Calculated properties

Crystal & Symmetry & Case & observed & Method & Average volume per atom [Å3/atom] \\
\hline
Au$_8$SeF$_6$ & R-3 & - & - & r2SCAN+D3(BJ)-ATM & 16 \\
TiNbRu$_3$Ga intermetallic & Amm2 & - & - & vdW-DF2 & 16 \\
Cu$_2$ZnSiS$_2$Se$_2$ & Fmm2 & - & - & DFT-LDA & 19 \\
NbNi$_2$ intermetallic & Fd-3m & - & - & HSE06 hybrid DFT & 13 \\
NaNO$_3$ & R32 & - & NaNO3 (R-3c): volume = 12.48 Å³/atom (293 K, diffraction) & SevenNet-0 (machine-learned potential) & 13 \\
Li$_2$CdSnSe$_2$Te$_2$ & C2 & - & - & PET-OMat-S (machine-learned potential) & 30 \\
Pb$_3$GeSn$_2$ & P3m1 & - & - & HSE06 hybrid DFT & 36 \\
Mg$_2$Y$_2$LuIn intermetallic & P-3m1 & +1.5% (0001) biaxial strain & - & HSE06 hybrid DFT & 27 \\